{"formula": "hexagonal CuAu3", "sg": "P6_3/mmc", "xc": "DFT (PBEsol)", "average volume per atom [Å^3/atom]": 16, "experimental value": "CuAu3 (Pm-3m): volume = 15.76 Å³/atom (diffraction)"}
{"formula": "tetragonal Ba2ThS6", "sg": "P4_2/nmc", "case": "(100) face, 10.9 Å thick", "xc": "r2SCAN meta-GGA", "electron affinity [eV]": 3.1}
{"formula": "hexagonal Mo2Ga2C", "sg": "P6_3/mmc", "case": "Si-on-Ga substitution, 1/16 substitution", "xc": "DFT (PBEsol)", "remark": "doubtful", "energy of substitution [eV]": -0.1}
{"formula": "Mg2PtPd", "sg": "Cmmm", "xc": "WC", "density of states within about 0.4 eV of the Fermi energy [states/eV per atom]": 0.247}
{"formula": "hexagonal Y3Rh2Au3", "sg": "P-62m", "case": "(10-10) face, 6.2 Å thick", "xc": "HSE06 hybrid DFT", "remark": "doubtful: it includes the strain energy of another functional's geometry", "surface energy per unit area [J/m²]": 1.5}
{"formula": "triclinic HfZr3Nb", "sg": "P-1", "case": "(010) face, 21.0 Å thick", "xc": "HSE06 hybrid DFT", "electron work function [eV]": 3.8}
{"formula": "orthorhombic ordered Cd0.4Zn0.6S0.8Se0.2", "sg": "Imm2", "xc": "DFT-LDA", "electron band mass [mₑ]": 0.12}
{"formula": "cubic Rh4InSe8", "sg": "F-43m", "case": "(001) face, 10.5 Å thick", "xc": "DFT (PBEsol)", "density of states within about 0.2 eV of the Fermi energy [states/eV per atom]": 0.489}
{"formula": "rhombohedral RuTlF6", "sg": "R-3m", "case": "(11-20) face, 11.5 Å thick", "xc": "r2SCAN meta-GGA", "electron affinity [eV]": 7.0}
{"formula": "V5Mo3", "sg": "P4/mmm", "case": "(110) surface, 4.3 Å film", "xc": "HSE06 hybrid DFT", "remark": "doubtful: it includes the strain energy of another functional's geometry", "surface energy per unit area [J/m²]": 2.9}
{"formula": "monoclinic Ti3AgAl4", "sg": "P2/m", "case": "W-on-Ti substitution (next to 8 Al and 4 Ti), W doping level: 16.7%", "xc": "r2SCAN meta-GGA", "density of states within about 0.4 eV of the Fermi energy [states/eV per atom]": 0.575}
{"formula": "double perovskite Ca2MnWO6", "case": "neutral O interstitial, periodic cell with 40 atoms", "xc": "DFT (PBEsol)", "remark": "not the ground state", "computed widest DOS gap near the Fermi level EF [eV]": 0.203, "computed energy separation between the highest filled and lowest empty states [eV]": 0.000}
{"formula": "orthorhombic Nb3W3Mo2", "sg": "Immm", "xc": "DFT (PBEsol)", "Debye temperature from elastic wave velocities [K]": 375.7}
{"formula": "orthorhombic ZrMoGe", "sg": "Pnma", "case": "(001) face, 16.6 Å thick", "xc": "r2SCAN meta-GGA", "mean nearest-neighbour distance [Å]": 2.644, "height difference between the highest and lowest nuclei in the film [Å]": 14.99, "minimum distance between any two atoms [Å]": 2.560}
{"formula": "chalcopyrite CuInS2", "case": "Be-on-Cu substitution, 1/8 substitution", "xc": "r2SCAN meta-GGA", "energy of substitution [eV]": 0.0}
{"formula": "tetragonal Mg5ZnO6", "sg": "P-4m2", "case": "(110) face, 7.9 Å thick", "xc": "HSEsol", "computed min. direct gap [eV]": 3.561}